{"compound": "NiPbBr6", "space_group": "R-3, no. 148", "method": "DFT-r2SCAN", "crystal density [g/cc]": 5.387, "⟨d_NN⟩ [Å]": 2.483, "unit-cell edge length a [Å]": 6.539, "unit-cell parameter c [Å]": 18.62, "mean distance between the bromine site and the 2 closest atoms [Å]": 2.724}
{"compound": "TiWAs2", "space_group": "Pmc21, no. 26", "method": "DFT-PBEsol", "crystal density [g/cc]": 9.753, "⟨d_NN⟩ [Å]": 2.498, "unit-cell edge length a [Å]": 3.348, "lattice parameter b [Å]": 6.436, "unit-cell parameter c [Å]": 6.029, "mean distance between the tungsten site and the 6 closest atoms [Å]": 2.588}
{"compound": "AgLi2AcBi2", "space_group": "P-3m1, no. 164", "method": "DFT-r2SCAN", "crystal density [g/cc]": 8.258, "⟨d_NN⟩ [Å]": 2.965, "unit-cell edge length a [Å]": 4.786, "unit-cell parameter c [Å]": 7.771, "mean distance between the silver site and the 12 closest atoms [Å]": 3.133}
{"compound": "MgGa2Te4", "space_group": "Ama2, no. 40", "method": "DFT-r2SCAN", "crystal density [g/cc]": 4.890, "⟨d_NN⟩ [Å]": 2.639, "unit-cell edge length a [Å]": 8.700, "lattice parameter b [Å]": 8.727, "unit-cell parameter c [Å]": 12.06}
{"compound": "Zr4AuC2As", "space_group": "P-6m2", "method": "DFT-r2SCAN", "crystal density [g/cc]": 8.185, "⟨d_NN⟩ [Å]": 2.471, "unit-cell edge length a [Å]": 3.428, "unit-cell parameter c [Å]": 13.18, "mean distance between the zirconium site and the 3 closest atoms [Å]": 2.353}
{"compound": "Rb2KCu3As2", "space_group": "R-3m, no. 166", "method": "DFT-HSE06", "crystal density [g/cc]": 4.189, "⟨d_NN⟩ [Å]": 2.812, "unit-cell edge length a [Å]": 6.036, "unit-cell parameter c [Å]": 20.75, "mean distance between the arsenic site and the 3 closest atoms [Å]": 2.350}
{"compound": "HgCd2Te3", "space_group": "Imm2", "method": "DFT-PBEsol", "crystal density [g/cc]": 6.513, "⟨d_NN⟩ [Å]": 2.813, "unit-cell edge length a [Å]": 4.603, "lattice parameter b [Å]": 13.79, "unit-cell parameter c [Å]": 6.492, "mean distance between the cadmium site and the 4 closest atoms [Å]": 2.812}
{"compound": "InPd2SnBi", "space_group": "C2/m, no. 12", "method": "DFT-r2SCAN", "crystal density [g/cc]": 9.631, "⟨d_NN⟩ [Å]": 2.730, "unit-cell edge length a [Å]": 13.59, "lattice parameter b [Å]": 4.394, "unit-cell parameter c [Å]": 9.778, "conventional unit cell angle β [deg]": 129.3}
{"compound": "NbAu2Co", "space_group": "P4/mmm, no. 123", "method": "DFT-PBEsol", "crystal density [g/cc]": 14.65, "⟨d_NN⟩ [Å]": 2.679, "unit-cell edge length a [Å]": 3.789, "unit-cell parameter c [Å]": 4.308, "mean distance between the gold site and the 12 closest atoms [Å]": 2.805}
{"compound": "V2Fe3Co", "space_group": "P63/mmc, no. 194", "method": "DFT-PBEsol", "crystal density [g/cc]": 8.183, "⟨d_NN⟩ [Å]": 2.366, "unit-cell edge length a [Å]": 4.530, "unit-cell parameter c [Å]": 7.498, "mean distance between the vanadium site and the 16 closest atoms [Å]": 2.695}
{"compound": "GaAlSbAs", "space_group": "Pmm2", "method": "DFT-r2SCAN", "crystal density [g/cc]": 4.695, "⟨d_NN⟩ [Å]": 2.530, "unit-cell edge length a [Å]": 4.183, "lattice parameter b [Å]": 4.189, "unit-cell parameter c [Å]": 5.922, "mean distance between the aluminum site and the 4 closest atoms [Å]": 2.565}
{"compound": "Nb2FeCo2", "space_group": "Immm, no. 71", "method": "DFT-PBEsol", "crystal density [g/cc]": 8.935, "⟨d_NN⟩ [Å]": 2.364, "unit-cell edge length a [Å]": 3.810, "lattice parameter b [Å]": 4.751, "unit-cell parameter c [Å]": 7.382, "mean distance between the niobium site and the 15 closest atoms [Å]": 2.844}
{"compound": "Hf3NbC2Si2", "space_group": "P-6m2", "method": "DFT-r2SCAN", "crystal density [g/cc]": 9.801, "⟨d_NN⟩ [Å]": 2.382, "unit-cell edge length a [Å]": 3.249, "unit-cell parameter c [Å]": 26.26}
{"compound": "Sc6ZnS2", "space_group": "P-62m, no. 189", "system": "P-62m chemical order, 67% hetero-pairs", "method": "DFT-r2SCAN", "crystal density [g/cc]": 3.872, "⟨d_NN⟩ [Å]": 2.727, "unit-cell edge length a [Å]": 7.258, "unit-cell parameter c [Å]": 7.506}
{"compound": "Nb4GeC3", "space_group": "P63/mmc, no. 194", "method": "DFT-r2SCAN", "crystal density [g/cc]": 7.783, "⟨d_NN⟩ [Å]": 2.275, "unit-cell edge length a [Å]": 3.182, "unit-cell parameter c [Å]": 23.37, "mean distance between the germanium site and the 12 closest atoms [Å]": 2.980}
{"compound": "SnVS4", "space_group": "P-3m1, no. 164", "method": "rVV10", "crystal density [g/cc]": 3.952, "⟨d_NN⟩ [Å]": 2.509, "unit-cell edge length a [Å]": 3.550, "unit-cell parameter c [Å]": 11.47, "mean distance between the tin site and the 6 closest atoms [Å]": 2.572}
{"compound": "CaY3Ga8", "space_group": "R3m, no. 160", "method": "DFT-r2SCAN", "crystal density [g/cc]": 6.116, "⟨d_NN⟩ [Å]": 2.888, "unit-cell edge length a [Å]": 5.507, "unit-cell parameter c [Å]": 26.81, "mean distance between the gallium site and the 6 closest atoms [Å]": 2.748}
{"compound": "VTaS4", "space_group": "P21212, no. 18", "method": "DFT-r2SCAN", "crystal density [g/cc]": 5.461, "⟨d_NN⟩ [Å]": 2.310}
{"compound": "strontium disulfide (SrS2)", "space_group": "Pnma, no. 62", "method": "DFT-PBEsol", "crystal density [g/cc]": 3.157, "⟨d_NN⟩ [Å]": 2.426, "unit-cell edge length a [Å]": 10.89, "lattice parameter b [Å]": 5.646, "unit-cell parameter c [Å]": 5.193, "avg. 1NN shell distance (S site) [Å]": 2.129}
{"compound": "AsAl3N3Sb", "space_group": "Cm, no. 8", "method": "DFT-r2SCAN", "crystal density [g/cc]": 3.465, "⟨d_NN⟩ [Å]": 1.933, "unit-cell edge length a [Å]": 12.92, "lattice parameter b [Å]": 3.097, "unit-cell parameter c [Å]": 8.921, "conventional unit cell angle β [deg]": 120.8}
{"compound": "Co5Fe", "space_group": "Cmmm", "method": "DFT-r2SCAN", "crystal density [g/cc]": 8.837, "⟨d_NN⟩ [Å]": 2.457, "unit-cell edge length a [Å]": 3.507, "lattice parameter b [Å]": 10.70, "unit-cell parameter c [Å]": 3.512, "mean distance between the cobalt site and the 12 closest atoms [Å]": 2.491}
{"compound": "Mn3CoPtNi7", "space_group": "Pmm2, no. 25", "method": "DFT-r2SCAN", "crystal density [g/cc]": 9.788, "⟨d_NN⟩ [Å]": 2.508, "unit-cell edge length a [Å]": 3.584, "lattice parameter b [Å]": 3.635, "unit-cell parameter c [Å]": 10.81, "mean distance between the manganese site and the 12 closest atoms [Å]": 2.551}
{"compound": "NbSn4", "space_group": "I-42m, no. 121", "method": "DFT-PBEsol", "crystal density [g/cc]": 7.709, "⟨d_NN⟩ [Å]": 2.792, "unit-cell edge length a [Å]": 5.897, "unit-cell parameter c [Å]": 7.032, "mean distance between the niobium site and the 8 closest atoms [Å]": 2.825}
{"compound": "AgAuS", "space_group": "P1, no. 1", "system": "P1 chemical order, 62% hetero-pairs", "measured": "AgAuS (petrovskaite): density 9.44 g/cm³ (X-ray density)", "method": "r2SCAN+D3(BJ)", "crystal density [g/cc]": 8.267, "⟨d_NN⟩ [Å]": 2.326, "unit-cell edge length a [Å]": 5.122, "lattice parameter b [Å]": 5.694, "unit-cell parameter c [Å]": 10.08}
{"compound": "CaCrF6", "space_group": "Fm-3m, no. 225", "method": "DFT-r2SCAN", "crystal density [g/cc]": 2.527, "⟨d_NN⟩ [Å]": 1.881, "unit-cell edge length a [Å]": 8.151, "mean distance between the chromium site and the 6 closest atoms [Å]": 1.828}
{"compound": "Au4TeSeS6", "space_group": "P1", "method": "DFT-r2SCAN", "crystal density [g/cc]": 6.645, "unit-cell edge length a [Å]": 6.612, "lattice parameter b [Å]": 6.704, "mean distance between the gold site and the 4 closest atoms [Å]": 2.726}
{"compound": "α-cesium lead chloride", "measured": "density 4.168 g/cm³ (cubic perovskite, 323 K, X-ray density), a = 5.599 Å (cubic perovskite, above 47 C)", "method": "DFT-r2SCAN", "crystal density [g/cc]": 4.055, "⟨d_NN⟩ [Å]": 3.073, "unit-cell edge length a [Å]": 5.676, "mean distance between the chlorine site and the 2 closest atoms [Å]": 2.838}
{"compound": "Heusler ZrCo2Sn", "space_group": "Fm-3m, no. 225", "measured": "density 8.99 g/cm³ (AlCu2Mn type, X-ray density), a = 6.249 Å", "method": "DFT-PBEsol", "crystal density [g/cc]": 9.130, "⟨d_NN⟩ [Å]": 2.685, "unit-cell edge length a [Å]": 6.201, "mean distance between the zirconium site and the 8 closest atoms [Å]": 2.685}
{"compound": "GePtO4", "space_group": "I41md", "method": "DFT-HSE06", "crystal density [g/cc]": 9.145, "⟨d_NN⟩ [Å]": 1.890, "unit-cell edge length a [Å]": 6.328, "unit-cell parameter c [Å]": 6.018, "mean distance between the germanium site and the 6 closest atoms [Å]": 1.897}
{"compound": "ordered In0.5Al0.5As", "space_group": "P3m1, no. 156", "method": "DFT-HSE06", "crystal density [g/cc]": 4.725, "⟨d_NN⟩ [Å]": 2.525, "unit-cell edge length a [Å]": 4.156, "unit-cell parameter c [Å]": 20.56, "mean distance between the indium site and the 4 closest atoms [Å]": 2.603}
{"compound": "VMn3", "space_group": "Pm-3m, no. 221", "method": "DFT-r2SCAN", "crystal density [g/cc]": 8.023, "⟨d_NN⟩ [Å]": 2.509, "unit-cell edge length a [Å]": 3.548, "mean distance between the manganese site and the 12 closest atoms [Å]": 2.509}
{"compound": "Mn5Ni6Al", "space_group": "Immm, no. 71", "method": "DFT-PBEsol", "crystal density [g/cc]": 7.702, "⟨d_NN⟩ [Å]": 2.475, "unit-cell edge length a [Å]": 4.098, "lattice parameter b [Å]": 5.587, "unit-cell parameter c [Å]": 12.31, "mean distance between the manganese site and the 12 closest atoms [Å]": 2.601}